Formation energy, by material and method

### Co2Si (Pnma)
| source | value | notes |
|---|---|---|
| measured | -115 kJ/mol, or -0.399 eV/atom | formation enthalpy, 298 K |
| measured | -114 kJ/mol, or -0.394 eV/atom | formation enthalpy, 298 K |
| measured | -117.2 kJ/mol, or -0.4049 eV/atom | formation enthalpy, 298 K |
| measured | -115.4 kJ/mol, or -0.3987 eV/atom | formation enthalpy |
| LAK | -0.095 eV/atom | calculated |
| DFT-LDA | -0.584 eV/atom | calculated |
| SevenNet-l3i5 (machine-learned potential) | -0.497 eV/atom | calculated |
| MACE-MPA-0 (a learned potential that was trained on PBE), at its own relaxed structure and not DFT's | -0.461 eV/atom | calculated |
| DFT (PBE) | -0.444 eV/atom | calculated |
| PBE0 | -0.224 eV/atom | calculated |
| HSE06 hybrid DFT | -0.211 eV/atom | calculated |
| optB88-vdW | -0.369 eV/atom | calculated |

### triclinic ZnMoO4
| source | value | notes |
|---|---|---|
| measured | -1139.7 kJ/mol, or -1.9687 eV/atom | formation enthalpy |
| DFT (PBE) | -1.831 eV/atom | calculated |
| DFT-LDA | -2.045 eV/atom | calculated |
| BLYP | -1.984 eV/atom | calculated |
| r2SCANh | -1.97 eV/atom | calculated |
| PBE0 | -1.848 eV/atom | calculated |
| HSE06 hybrid DFT | -1.839 eV/atom | calculated |
| DFT (PBEsol) | -1.837 eV/atom | calculated |
| r2SCAN meta-GGA | -1.981 eV/atom | calculated |

### Cs2Mo2O7 (P21/c)
| source | value | notes |
|---|---|---|
| measured | -2302 kJ/mol, or -2.169 eV/atom | formation enthalpy, alpha, monoclinic, powder, 298.15 K, solution calorimetry |
| r2SCAN+rVV10 | -2.27 eV/atom | calculated |

### NaNH2 (Fddd)
| source | value | notes |
|---|---|---|
| measured | -123.8 kJ/mol, or -0.3208 eV/atom | formation enthalpy, 298.15 K |
| measured | -118.8 kJ/mol, or -0.3078 eV/atom | formation enthalpy, 298 K |
| measured | -28.4 kcal/mol, or -0.308 eV/atom | formation enthalpy, 298 K |
| r2SCAN+D3 | -0.446 eV/atom | calculated |

### ScP (Fm-3m)
| source | value | notes |
|---|---|---|
| measured | -343 kJ/mol, or -1.78 eV/atom | formation enthalpy, 298 K, Knudsen effusion at 1767-2209 K |
| a learned potential, on a structure that the potential relaxed and DFT didn't, by a learned potential, on a structure that it relaxed and DFT didn't | -1.635 eV/atom | calculated |

### SrCl2·2H2O (C2/c)
| source | value | notes |
|---|---|---|
| measured | -1437 kJ/mol for SrCl2(H2O)2, or -1.655 eV/atom | formation enthalpy, 298.15 K |
| measured | -1438 kJ/mol for SrCl2(H2O)2, or -1.656 eV/atom | formation enthalpy, 298 K |
| measured | -1436 kJ/mol for SrCl2(H2O)2, or -1.654 eV/atom | formation enthalpy, single crystal |
| r2SCAN+D3 | -1.715 eV/atom | calculated |
| r2SCAN+rVV10 | -1.719 eV/atom | calculated |

### cuprite-type Ag2O (Pn-3m)
| source | value | notes |
|---|---|---|
| measured | -31 kJ/mol, or -0.107 eV/atom | formation enthalpy, cubic, 298 K |
| measured | -31.05 kJ/mol, or -0.1073 eV/atom | formation enthalpy, 298.15 K |
| measured | -30.56 kJ/mol, or -0.1056 eV/atom | formation enthalpy, 298 K |
| r2SCAN meta-GGA | -0.149 eV/atom | calculated |
| SevenNet-0 (machine-learned potential) | -0.113 eV/atom | calculated |

### antifluorite Mg2Ge (Fm-3m)
| source | value | notes |
|---|---|---|
| measured | -27.53 kcal/mol, or -0.3979 eV/atom | formation enthalpy, 298 K |
| measured | -114 kJ/mol, or -0.394 eV/atom | formation enthalpy |
| measured | -103 kJ/mol, or -0.355 eV/atom | formation enthalpy, least negative of the published measurements |
| r2SCAN meta-GGA | -0.351 eV/atom | calculated |
| PET-OMATPES (a learned potential that was trained on r2SCAN), at its own relaxed structure and not DFT's | -0.346 eV/atom | calculated |
| vdW-DF-cx | -0.301 eV/atom | calculated |
| PBE0 | -0.33 eV/atom | calculated |
| DFT-LDA | -0.312 eV/atom | calculated |
| DFT (PBE) | -0.272 eV/atom | calculated |
| HSE06 hybrid DFT | -0.322 eV/atom | calculated |
| r2SCAN0 | -0.378 eV/atom | calculated |

### Magnéli phase V6O11
| source | value | notes |
|---|---|---|
| measured | -4096.8 kJ/mol, or -2.4977 eV/atom | formation enthalpy, 298 K |
| measured | -4099 kJ/mol, or -2.499 eV/atom | formation enthalpy, powder, 298.15 K, combustion calorimetry |
| HSE06 hybrid DFT | -2.636 eV/atom | calculated |
| r2SCAN+rVV10 | -2.716 eV/atom | calculated |
| r2SCANh | -2.748 eV/atom | calculated |
| r2SCAN meta-GGA | -2.664 eV/atom | calculated |
| r2SCAN+U+rVV10 | -2.499 eV/atom | calculated |
| r2SCAN+U | -2.493 eV/atom | calculated |

### LaAsO4 (P21/c)
| source | value | notes |
|---|---|---|
| measured | -1556.9 kJ/mol, or -2.6894 eV/atom | formation enthalpy, 298 K |
| r2SCAN+rVV10 | -2.544 eV/atom | calculated |

### rutile FeF2
| source | value | notes |
|---|---|---|
| measured | -711.3 kJ/mol, or -2.457 eV/atom | formation enthalpy, 298 K |
| measured | -712 kJ/mol, or -2.46 eV/atom | formation enthalpy, 298 K, thermochemical tables |
| measured | -686 kJ/mol, or -2.37 eV/atom | formation enthalpy |
| DFT-LDA | -1.951 eV/atom | calculated |
| vdW-DF3-opt2 | -1.996 eV/atom | calculated |
| r2SCAN meta-GGA | -2.369 eV/atom | calculated |
| PBE0 | -2.614 eV/atom | calculated |
| LAK | -2.592 eV/atom | calculated |
| DFT (PBEsol) | -1.862 eV/atom | calculated |
| r2SCAN0 | -2.905 eV/atom | calculated |
| optB88-vdW | -2.098 eV/atom | calculated |

### PbO (P4/nmm)
| source | value | notes |
|---|---|---|
| measured | -217.3 kJ/mol, or -1.126 eV/atom | formation enthalpy, litharge, 298 K |
| measured | -52.4 kcal/mol, or -1.136 eV/atom | formation enthalpy, red, II |
| DFT (PBE) | -1.095 eV/atom | calculated |
| PBE0 | -1.08 eV/atom | calculated |
| DFT (PBEsol) | -1.113 eV/atom | calculated |
| r2SCAN0 | -1.195 eV/atom | calculated |
| DFT-LDA | -1.289 eV/atom | calculated |
| HSE06, corrected for spin-orbit coupling | -0.933 eV/atom | calculated |
| r2SCAN meta-GGA | -1.248 eV/atom | calculated |
| HSE06 hybrid DFT | -1.051 eV/atom | calculated |

### rutile PdF2 (P42/mnm)
| source | value | notes |
|---|---|---|
| measured | -495 kJ/mol, or -1.71 eV per atom | formation enthalpy, at 298 K, by solution calorimetry |
| DFT (PBE) | -1.11 eV/atom | calculated |
| PBE0 | -1.415 eV/atom | calculated |
| HSE06 hybrid DFT | -1.389 eV/atom | calculated |

### alpha-RbN3 (I4/mcm)
| source | value | notes |
|---|---|---|
| measured | -0.29 kJ/mol, or -0.000751 eV/atom | formation enthalpy |
| measured | -3.766 kJ/mol, or -0.009757 eV/atom | formation enthalpy, 298.15 K, National Bureau of Standards evaluation of thermochemical measurements |
| measured | -0.42 kJ/mol, or -0.0011 eV/atom | formation enthalpy, 298 K |
| measured | -0.2929 kJ/mol, or -0.0007589 eV/atom | formation enthalpy, thermochemical measurement |
| PET-OMat-S+D3(BJ) (machine-learned potential) | -0.321 eV/atom | calculated |
| HSE06 hybrid DFT | -0.051 eV/atom | calculated |
| DFT (PBEsol) | -0.208 eV/atom | calculated |
| vdW-DF-cx | -0.418 eV/atom | calculated |
| PET-MAD-S 1.6 (machine-learned potential) | -0.234 eV/atom | calculated |
| r2SCAN meta-GGA | -0.183 eV/atom | calculated |
| HSEsol | -0.122 eV/atom | calculated |
| PET-OMAD-S (machine-learned potential) | -0.253 eV/atom | calculated |

### InCl3 (C2/m)
| source | value | notes |
|---|---|---|
| measured | -537 kJ/mol, or -1.39 eV/atom | formation enthalpy, 298 K |
| r2SCAN meta-GGA | -1.399 eV/atom | calculated |
| r2SCAN+D4 | -1.45 eV/atom | calculated |
| DFT (PBEsol) | -1.187 eV/atom | calculated |
| HSE06 hybrid DFT | -1.248 eV/atom | calculated |
| rev-vdW-DF2 | -1.264 eV/atom | calculated |
| vdW-DF-cx | -1.269 eV/atom | calculated |
| PBE0 | -1.26 eV/atom | calculated |
| PBE+D3 | -1.249 eV/atom | calculated |

### CrBr2 (C2/m)
| source | value | notes |
|---|---|---|
| measured | -72.2 kcal/mol, or -1.04 eV/atom | formation enthalpy, monoclinic, 298 K |
| measured | -302.1 kJ/mol, or -1.044 eV/atom | formation enthalpy, monoclinic, 298 K |
| measured | -298 kJ/mol, or -1.03 eV/atom | formation enthalpy, monoclinic |
| r2SCAN+U+rVV10 | -0.965 eV/atom | calculated |
| r2SCAN meta-GGA | -1.014 eV/atom | calculated |
| r2SCAN+rVV10 | -0.987 eV/atom | calculated |